Ce2Ir5B2 (R-3m): theory against experiment

Volume. Calculations give 15.21 Å³/atom with r2SCAN and 15.39 Å³/atom with PBE. In the lab it is 15.16 Å³/atom (diffraction).